First-principles data

formula, space group, theory, result, experimental value
Heusler NbCo2Al, Fm-3m, HSE06, density of states within about 0.4 eV of the Fermi level 0.254 states/eV per atom; largest spin moment on one atom 1.410 μB, ordered moment 0.67 μB (for Co)
InGa3AlP5, Imm2, r²SCAN, volume 21.4 Å³ per atom, -